Calculated properties

compound	symmetry	case	method	remark	result	experimental value
barium titanium sulfide (Ba2TiS4)	Pnma, orthorhombic	-	r2SCAN+rVV10	-	calculated bandgap energy 2.40 eV	-
MgPd2 intermetallic	Pnma, orthorhombic	-	r2SCAN+rVV10	-	calculated bandgap energy 0.00 eV	-
ordered CuInSe1.5S0.5	C2, monoclinic	-	r2SCAN meta-GGA	-	theoretical density 5.49 g/cm³; E_hull (compound itself excluded from the hull) 2 meV per atom; atomization energy per atom 3.47 eV per atom	-
CaGaO(BO3)	Ccc2, orthorhombic	-	a fit to the RPA's screening (on r2SCAN's bands)	-	inverse screening radius 1.37 Å⁻¹	-
zinc blende GaAs	F-43m, cubic	-	r2SCANh	-	mean atomic volume 22.6 Å3/atom	volume = 22.59 Å³/atom (diffraction)
Ag2TeO3	P2_1/c, monoclinic	wavelength: 355, thickness: 2000, diameter: 50, bias: 3, gap: HSE06, bands: semilocal, electron mobility: 40	a device simulation on DFT inputs	with an input set by hand	electron mobility (μe) in the PD 40.0 cm²/(V s)	-
X1-La2SiO5	-	-	r2SCAN meta-GGA	-	largest principal value of the r2SCAN BTE lattice thermal conductivity tensor at 600 K 2.14 W/m-K	-
ordered HgGe0.5Si0.5P2	I-4, tetragonal	gap: HSE06, wavelength: 589, thickness: 500	r2SCAN with independent particles and HSE06's gap	-	spread in the absorption edge across light polarizations 0.24 eV; α at λ = 589 nm 4.04 per μm; theoretical maximum solar cell efficiency for a film 500 nm thick 26.0 %; IPA optical dielectric constant 11.78	-
Rb2TiTeO6	Fm-3m	-	r2SCAN+rVV10	-	G 121 GPa; Young modulus 294 GPa	-
2H delafossite AgAlO2	-	(10-10)-oriented surface	r2SCAN meta-GGA	-	surface energy per unit area 1.04 J/m²	-
cobalt hafnium nitride (CoHf6N4)	Cmcm, orthorhombic	-	r2SCAN meta-GGA	-	width of the photon-energy interval showing hyperbolic behaviour 0.00 eV; metric chroma (C*) 6; CIE 1976 lightness (L*) 78; red–green coordinate a* 1; CIELAB b* 5.7; lowest of the three principal plasma energies 2.30 eV	-
Y5BS4	C2/m, monoclinic	(2 0 1)-oriented surface	r2SCAN meta-GGA	-	surface energy per unit area 1.01 J/m²	-
KSc(SO4)2	C2/m, monoclinic	-	r2SCAN+rVV10	-	bulk modulus B0 35 GPa	-
Ni3Cu5	Cmmm	-	r2SCAN meta-GGA	-	bulk modulus B0 186 GPa	-
rhodium bismuth antimonide (RhBiSb)	P2_1/c, monoclinic	-	vdW-DF-cx	-	theoretical density 10.37 g/cm³; E_hull (compound itself excluded from the hull) 1 meV per atom; density of states at the Fermi level 0.12 per eV per atom	-
lead zirconium titanium oxide (Pb3ZrTi2O9)	Pmm2, orthorhombic	-	r2SCAN meta-GGA	-	mean atomic volume 13.6 Å3/atom	-